formula & space group & case & method & remark & average volume per atom [Å³/atom] & experimental value \\
\hline
Ti2NbCu12 & I4/m & at 5 GPa & DFT-PBEsol & - & 12.0 & - \\
MoRh6Sn & #123 & -2% equibiaxial strain in (001) & DFT-r2SCAN & - & 14.3 & - \\
In6AlP5Sb2 & R3m & -1.2% biaxial strain in the (0001) plane & MACE-MPA-0+D3(BJ) (machine-learned potential) & - & 26.9 & - \\
36H-silicon carbide & - & - & PET-OMAD-S+D3(BJ) (machine-learned potential) & - & 10.2 & volume = 10.33 Å³/atom (diffraction) \\
B-type scandium oxide & - & - & r2SCAN+D3(BJ) & - & 11.0 & Sc2O3 (Ia-3): volume = 11.80 Å³/atom (diffraction) \\
C3Si & #51 & - & DFT-r2SCAN & - & 8.0 & - \\
1T-tin diselenide & #164 & +0.75% equibiaxial strain in (10-10) & r2SCAN+rVV10 & - & 26.7 & unstrained SnSe2 (P-3m1): volume = 25.73 Å³/atom (diffraction) \\
TiNb3SSe7 & P3m1 & - & r2SCAN+D3(BJ) & - & 21.5 & - \\
Ba2MgMoO6 & #123 & ordered, space group P4/mmm, 67% unlike pairs & DFT-PBEsol & - & 13.2 & - \\
GeSi13 & #8 & - & GFN1-xTB (tight binding) & - & 22.1 & - \\
Cu5RuAl6 & #65 & - & PET-OMat-S (machine-learned potential) & - & 13.3 & - \\
Au2SnBi & #8 & - & PET-MAD-S 1.6 (machine-learned potential) & - & 24.2 & - \\
CaInSn4 & Immm & - & SCAN+rVV10 & - & 27.0 & - \\
CZTS & #40 & - & DFT-PBEsol & - & 19.5 & Cu2ZnSnS4 (I-4): volume = 20.02 Å³/atom (293 K, diffraction) \\
Pb3Hg3S2Se4 & P-3m1 & - & PBE0 & - & 25.3 & - \\
Pt2Mo-type VNi2 & #71 & +2.4% equibiaxial strain in (001) & HISS & - & 11.2 & unstrained VNi2 (Immm): volume = 11.57 Å³/atom (diffraction) \\
V4Nb3 & R-3m & - & MACE-MPA-0 (machine-learned potential) & doubtful: it relaxed to a cell whose proportions differ from the given one's by over 8% & 15.6 & - \\
RhCo6Al & #187 & - & PET-OMat-S (machine-learned potential) & - & 11.5 & - \\
ordered Hf0.125Ti0.875O2 & #1 & - & GFN1-xTB (tight binding) & - & 9.8 & - \\
VNb & #25 & - & DFT-HSE06 & doubtful: it relaxed to a cell whose proportions differ from the given one's by over 8% & 15.5 & - \\
fcc argon & - & pressure: 1.5 GPa & vdW-DF-cx & - & 32.3 & - \\
ordered Ti0.5Zr0.5O2 & #12 & - & PET-OMat-S (machine-learned potential) & - & 13.6 & - \\
Sb4TeSe3Br4 & #156 & - & r2SCAN+D3(BJ) & - & 30.9 & - \\
calcium chromate & #74 & - & DFT-PBEsol & - & 13.8 & CaCrO4 (I41/amd): volume = 13.89 Å³/atom (diffraction) \\
TlGaSeTe & #187 & - & HSE06+D3(BJ) & - & 28.5 & - \\
ZrSn2S6 & #148 & - & rVV10 & - & 23.8 & - \\
RuCu2 & #164 & - & BLYP & - & 13.4 & - \\
Na2LiRhH6 & P-3m1 & - & DFT-PBEsol & - & 11.4 & - \\
NaCl-type gallium telluride & - & - & vdW-DF-cx & - & 25.7 & GaTe (C2/m): volume = 29.94 Å³/atom (diffraction) \\
Ti3MoGa2 & #65 & - & DFT-PBEsol & - & 15.2 & - \\
CoPt3 & Pm-3m & -1.5% uniaxial strain along [110] & MACE-MPA-0 (machine-learned potential) & - & 14.6 & unstrained CoPt3 (Pm-3m): volume = 14.06 Å³/atom (diffraction) \\
HgSb2SeSCl2 & Cm & +1% biaxial strain in the (100) plane & DFT-PBEsol & - & 26.9 & - \\